Relaxed structures from a DFT study of Se on O's site in Al2O3 (R-3c)

They can include metastable forms and reference structures, such as a clean host or a free molecule. Learned potentials proposed many of the starting structures, and made any amorphous part.

A periodic cell (Al32O47Se, charge +3, atomic moments summing to 0.7 μB), relaxed in r2SCAN with forces of up to 0.19 eV/Å left:
80
Lattice="-4.7595 -8.2436 0 -9.5189 0 0 -4.7595 -2.7479 -8.6638" pbc="T T T"
Al -14.249 -8.227 -8.422
Al -9.492 -8.147 -8.423
Al -11.848 -4.162 -8.43
Al -7.181 -4.103 -8.41
Al -4.716 -2.719 -8.03
O -8.53 -9.51 -7.658
O -11.159 -8.304 -7.657
O -6.23 -5.494 -7.664
O -13.515 -4.297 -7.666
O -13.351 -9.601 -7.578
O -15.899 -8.299 -7.615
O -13.526 -6.755 -7.597
O -8.776 -6.713 -7.573
O -10.953 -5.487 -7.574
O -8.795 -4.213 -7.569
O -11.189 -2.631 -7.576
O -6.435 -2.611 -7.626
Al -11.872 -6.864 -6.741
Al -7.125 -6.818 -6.745
Al -9.513 -2.728 -6.732
Al -16.582 -9.489 -6.373
Al -11.903 -9.596 -6.293
Al -14.252 -5.558 -6.326
Al -9.511 -5.472 -6.195
O -15.203 -6.886 -5.452
O -15.02 -9.725 -5.437
O -10.324 -9.422 -5.43
O -12.62 -8.099 -5.438
O -7.863 -8.148 -5.414
O -10.444 -6.818 -5.388
O -12.622 -5.56 -5.425
O -7.86 -5.606 -5.401
O -5.561 -4.284 -5.401
O -10.26 -3.981 -5.402
O -8.037 -2.731 -5.419
Se -4.509 -2.73 -5.419
Al -14.271 -8.232 -4.65
Al -9.492 -8.142 -4.515
Al -11.818 -4.218 -4.468
Al -7.147 -4.111 -4.545
Al -11.884 -6.886 -4.094
Al -7.111 -6.842 -4.098
Al -9.512 -2.733 -4.107
O -6.195 -8.22 -3.265
O -13.536 -6.987 -3.267
O -8.592 -4.103 -3.258
O -11.187 -2.827 -3.261
O -8.792 -1.247 -3.272
O -10.991 -8.21 -3.172
O -8.765 -6.947 -3.241
O -11.14 -5.405 -3.223
O -6.399 -5.401 -3.18
O -3.766 -4.201 -3.181
O -6.439 -2.852 -3.212
O -3.993 -1.155 -3.171
Al -4.71 -2.741 -2.887
Al -4.732 -5.555 -2.408
Al -9.49 -5.478 -2.417
Al -7.179 -1.359 -2.423
Al -2.33 -1.3 -2.402
Al -14.268 -8.235 -2.072
Al -9.499 -8.171 -1.894
Al -11.852 -4.148 -1.891
Al -7.168 -4.129 -1.919
O -5.435 -4.144 -1.163
O -3.191 -2.626 -1.179
O -7.85 -8.337 -1.068
O -10.225 -6.735 -1.065
O -12.816 -5.479 -1.087
O -8.062 -5.479 -1.087
O -10.224 -4.223 -1.109
O -7.85 -2.621 -1.104
O -5.64 -1.405 -1.134
O -12.717 -8.33 -0.992
O -5.432 -6.831 -1.003
O -10.391 -1.3 -1.035
Al -11.852 -6.806 -0.282
Al -7.171 -6.829 -0.252
Al -9.496 -2.786 -0.278
Al -4.751 -2.721 -0.119
